DFT results

Compound  Symmetry  System  Functional  Result  measured
AlPt5P  P4/mmm  -  r2SCAN  V/N 14.9 Å^3/atom  -
MgF2·4H2O  C2/m  -  a fit to the RPA's screening (on r2SCAN's bands)  screening parameter μ 1.38 Å⁻¹  -
AuYO2  P6_3/mmc  -  HSE06  magnetic moment per atom 0.00 μ_B/atom  -
V2O3  Cmc21  transition: Curie  r2SCAN+U fit to orders, Monte Carlo  Curie temperature from energy mapping 210 K  -
CuRbF4  I4/mcm  -  PBE  magnetic moment per atom 0.00 μ_B/atom  -
HfAs2  Pnma  -  r2SCAN  magnetic moment per atom 0.00 μ_B/atom  -
MoLa2O6  I-42m  -  r2SCANh  E_f -3.10 eV/atom  -
ordered In0.5Al0.5P  I-42d  -  r2SCAN+rVV10, under hydrostatic pressure  bulk modulus under hydrostatic pressure 81 GPa  -
Heusler SnTiCo2  Fm-3m  -  r2SCAN  site magnetic moment (max.) 1.25 μ_B; magnetization 0.42 T; absolute DOS spin polarization at EF 100 %; lowest energy among non-FM spin configurations, referenced to FM 123 meV per magnetic atom  ordered moment = 1.03 μB (for Co, Moment per Co), saturation moment per atom = 0.4875 μB (L2_1 full Heusler)
VMnSi4  P4/mmm  -  PBE  magnetic moment per atom 0.00 μ_B/atom  -
TlRh2Mg  Fm-3m  -  r2SCAN  E_f -0.29 eV/atom  -
BeNaSb  P2_13  -  HSE06  theoretical Eg^dir 1.63 eV  -
ZnCrP  Pnma  -  r2SCAN  site magnetic moment (max.) 3.46 μ_B; magnetization 0.00 T; absolute DOS spin polarization at EF 0.0 %; lowest energy among non-FM spin configurations, referenced to FM -211 meV per magnetic atom  -
Fe2Mn2Ge  Cmcm  -  r2SCAN  site magnetic moment (max.) 3.18 μ_B; magnetization 0.00 T; absolute DOS spin polarization at EF 0.0 %  -
Cr7In2Fe2S16  Pm  -  r2SCAN  site magnetic moment (max.) 3.60 μ_B; magnetization 0.27 T; lowest energy among non-FM spin configurations, referenced to FM -60 meV per magnetic atom  -
C2H11P2O2N  Cm  -  r2SCAN+D4  E_f -0.42 eV/atom  -